DFT results

Formula; Space group; observed; Theory; Lattice parameter along the a axis [Å]; Lattice parameter c [Å]; Mass density [g/cc]; Mean nearest-neighbor separation [Å]; Smallest first-neighbour distance of gallium [Å]; Largest Ga–ligand distance in the first coordination shell [Å]
delafossite GaAgO2; R-3m; a = 2.989, c = 18.534 Å (3-layer polytype, powder); PBEsol; 2.987; 18.55; 7.286; 2.019; 1.997; 1.997